Calculated properties

formula & symmetry & case & functional & remark & result & observed \\
\hline
TlGaSeTe & P$\bar{6}$m2 & - & r2SCAN+D4 & - & calculated band gap 0.00 eV & - \\
Ga4Te2SeS & P3m1 & P3m1 order with 0% unlike pairs & revPBE+D3 & - & calculated band gap 0.55 eV & - \\
tetragonal GeO$_{2}$ & - & under biaxial strain of +1% in the (001) plane, other dimensions fixed & GGA-PBEsol & - & elastic strain energy 2.316 meV/atom; average in-plane normal stress (+ tensile, − compressive) 4.366 GPa & - \\
Ba$_{2}$SnTiO$_{6}$ & P4/mmm & biaxially strained by +4.5% in the (001) plane & GGA-PBE & - & minimum optical phonon frequency ω$_{min}$ at the Γ point (imaginary modes negative) -279.2 cm^-1 & - \\
Hf$_{3}$SiO$_{8}$ & Immm & under uniaxial strain of +1.6% in the [010] direction, other dimensions fixed & SevenNet-0 (machine-learned potential) & - & elastic strain energy 3.668 meV/atom; uniaxial stress (tension positive) 6.261 GPa & - \\
cubic BaTiO3 & Pm-3m & -3.6% uniaxial strain along [110], other dimensions held & r²SCAN & - & conduction-band effective mass 0.61 m_e & BaTiO3 (P4mm): electron mass = 6.5 m_e (n-type) \\
LiPt2Sn & Fm-3m & - & r2SCAN+rVV10 & - & E$_{form}$ -0.63 eV atom⁻¹ & - \\
FeSb3 & Im-3 & +1.5% shear strain between [110] and [001] & GGA-PBEsol & - & total magnetic moment per atom 0.24 μB per atom & - \\
HfNi2Si2 & I4/mmm & - & WC & - & electronic density of states near the Fermi level (within about 0.2 eV) 0.530 states/eV per atom & - \\
MgAg5Cd4 & P4/mmm & -1% biaxial strain in the (110) plane & GGA-PBEsol & - & V/N 17.8 Å^3/atom & - \\
HgTe & P3221 & - & PBE+D3(BJ) & - & calculated minimum vertical band gap 0.844 eV & HgTe (F-43m): band gap = 0.0 eV (300 K) \\
PdNiGe$_{2}$ & P2$_{1}$/m & ε_[010] = -2.25%, uniaxial & LDA & - & electronic density of states near the Fermi level (within about 0.2 eV) 0.357 states/eV per atom & - \\
Bi$_{2}$RuAlO$_{6}$ & P4/mmm & - & GGA-PBE & doubtful & spin polarization P close to the Fermi level -8.04 %; largest atomic spin magnetic moment 0.510 μ_B & - \\
LaVF$_{6}$ & Cmme & - & PBE+U & - & largest atomic spin magnetic moment 1.900 μ_B & - \\
Pb$_{2}$FeTaO$_{6}$ & Fm$\bar{3}$m & spin-unpolarized & GGA-PBEsol & - & ΔE relative to the FM-initialized calculation 144.5 meV per Fe atom & - \\
HgZn4S5 & I-4m2 & - & Stillinger-Weber (force field) & without LO-TO splitting & top zone-centre optical mode 462 cm^-1 & - \\
SrNdV$_{2}$O$_{5}$ & P4/mmm & - & r2SCAN+rVV10 & doubtful & electronic density of states near the Fermi level (within about 0.2 eV) 0.584 states/eV per atom & - \\
Ge6Si5C & P3m1 & - & PET-MAD-S 1.6 (machine-learned potential) & without LO-TO splitting & top zone-centre optical mode 652 cm^-1 & - \\
TiReS$_{3}$Se & P3m1 & - & PBE+D3(BJ) & - & V/N 18.4 Å^3/atom & - \\
ordered Ga$_{0.5}$Al$_{0.5}$As & P3m1 & ordering with P3m1 symmetry, 50% of pairs unlike & GGA-PBEsol & - & lattice parameter a 3.999 Å; c-axis lattice parameter 19.76 Å; ρ 4.487 g/cm^3; mean distance to the closest neighbouring atom 2.453 Å & - \\
ordered Sr$_{0.5}$Ba$_{0.5}$RuO$_{3}$ & P4/mmm & biaxially strained by -0.5% in the (001) plane & MACE-MPA-0 (machine-learned potential) & - & elastic strain energy 0.438 meV/atom; average in-plane normal stress (+ tensile, − compressive) -1.088 GPa & - \\
ScNbO$_{2}$ & R$\bar{3}$m & - & revPBE & doubtful: it includes the strain energy of another functional's geometry & E$_{form}$ -1.99 eV atom⁻¹ & - \\
VMoSe$_{3}$Te & P3m1 & - & PBE+D3(BJ) & - & ρ 6.889 g/cm^3; mean distance to the closest neighbouring atom 2.537 Å; lattice parameter a 3.342 Å; c-axis lattice parameter 25.49 Å; mean distance d$_{avg}$ of the 6 nearest atoms from the V site 2.531 Å & - \\
zinc-blende InAs & F-43m & +1% biaxial strain in the (110) plane & GGA-PBE & - & minimum optical phonon frequency ω$_{min}$ at the Γ point (imaginary modes negative) 196.6 cm^-1 & - \\
PdPb$_{2}$ & I4/mcm & - & MACE-MPA-0 (machine-learned potential) & - & V/N 24.3 Å^3/atom & volume = 22.95 Å³/atom (diffraction) \\
Fe$_{5}$Co$_{2}$Ni$_{3}$ & P4/mmm & - & GGA-PBEsol & - & electronic density of states near the Fermi level (within about 0.2 eV) 0.934 states/eV per atom; spin polarization P close to the Fermi level -29.10 %; largest atomic spin magnetic moment 2.547 μ_B & - \\
Fe2Co6NiSi3 & I4/mmm & -2% uniaxial strain along [100] & vdW-DF-cx & - & calculated band gap 0.00 eV & - \\
In4PAs3 & R3m & +1.5% biaxial strain in the (0001) plane & GGA-PBEsol & - & ε$_{⊥}$ (normal to the (0001) plane) -0.921 % & - \\
MnCoPdNi & Pmm2 & +2% biaxial strain in the (010) plane & WC & - & total magnetic moment per atom 1.55 μB per atom & - \\
Hg$_{7}$S$_{2}$Se$_{5}$ & R3m & - & Stillinger-Weber (force field) & - & elastic constant C$_{44}$ 18.17 GPa; Poisson's ratio ν$_{H}$ in the Hill approximation 0.339; v$_{L}$ (polycrystal) 3.195 km/s; transverse wave speed c$_{T}$ in a polycrystalline solid 1.576 km/s; elastic-constant Debye temperature T$_{D}$ 175.1 K & - \\
ordered KIn$_{1.5}$Ga$_{1.5}$ & R3m & - & GGA-PBEsol & doubtful & electronic density of states near the Fermi level (within about 0.2 eV) 0.265 states/eV per atom & - \\
MnFeCo$_{2}$Pt$_{2}$Ni$_{2}$ & P4/mmm & biaxially strained by +2.4% in the (001) plane & GGA-PBE & - & V/N 12.8 Å^3/atom & - \\